Simulation summary

We ran r2SCAN+rVV10 on MnFeCo3Ni3 (P-4m2) (remark: doubtful: it includes the strain energy of another functional's geometry) and found that its formation enthalpy is -0.1 eV per atom. When PdCoFe$_{2}$ (P4/mmm) (-4.5% biaxial strain in the (001) plane, other dimensions held) is calculated with PET-OMat-S (machine-learned potential), the lowest zone-center optical phonon frequency (negative if imaginary) is 136.0 cm^-1. When Zn$_{2}$Mg$_{5}$S$_{7}$ (Immm) is calculated with vdW-DF-cx, the V/N is 18 Å³/atom. We ran HSE06@PBE on hexagonal GeSb$_{4}$Te$_{7}$ (remark: doubtful: the step to a band edge, which was taken from another method's bands, may not hold here) and found that its theoretical smallest direct gap is 0.241 eV. We ran DFT (PBE) on CuNiCo$_{10}$ (P3m1) (+1.6% biaxial strain in the (0001) plane, other dimensions held) and found that its largest atomic spin magnetic moment is 1.792 μ_B and its direction-averaged in-plane stress σ$_{ip}$ (positive for tension) is 7.213 GPa. When MnMgSe$_{2}$ (Cm) (+1.5% biaxial strain in the (001) plane) is calculated with DFT (PBE), the V/N is 27 Å³/atom. When PtMgSr$_{3}$O$_{6}$ (R$\bar{3}$c) (-0.8% uniaxial strain along [1-100]) is calculated with DFT (PBE) (remark: doubtful), the hole eff. mass (directional harmonic avg.) is 1.828 mₑ. We ran SevenNet-0 (machine-learned potential) on AlSc$_{6}$N$_{7}$ (C2/m) (remark: without LO-TO splitting) and found that its top zone-centre optical mode is 669 cm^-1. When BN (P6$_{3}$/mmc) (+3.6% biaxial strain in the (0001) plane, other dimensions held) is calculated with GW (G₀W₀@PBEsol), the theoretical smallest direct gap is 4.846 eV. As measured, BN (hexagonal (h-BN), P63/mmc) has a smallest direct gap of 6.4 eV (film, 300 K, photocurrent spectroscopy). We ran SevenNet-0+D3(BJ) (machine-learned potential) on BaSi$_{2}$O$_{5}$ (C2/m) and found that its B$_{0}$ is 136 GPa. When Sn2SSe3 (Pm) (+1.6% uniaxial strain along [001]) is calculated with PBE+D3(BJ), the distance from sulfur to the furthest atom in its first coordination sphere is 2.633 angstrom and the mean lateral strain ε$_{lat}$ is -0.517 %. When AgOs$_{2}$LiO$_{6}$ (R32) is calculated with PET-OMat-S (machine-learned potential), the B$_{0}$ is 177 GPa.